Computed values

DFT-PBE predicts that rhombohedral AlO3Y (space group R-3c, no. 167) has a cell volume per atom of 10.4 Å3/atom. In experiments on AlO3Y (P63/mmc), the volume is 12.34 Å³/atom (diffraction).
DFT (LDA) predicts that a sheet of Bi2S3 has an ionization potential of 6.50 eV.
DFT-PBEsol gives GaAl3Se6 (space group R-3) a cell volume per atom of 21.2 Å3/atom.
DFT-PBEsol gives Au2CuSn3 (space group P63/mmc) (-0.75% biaxial strain in the (0001) plane) a cell volume per atom of 20.8 Å3/atom.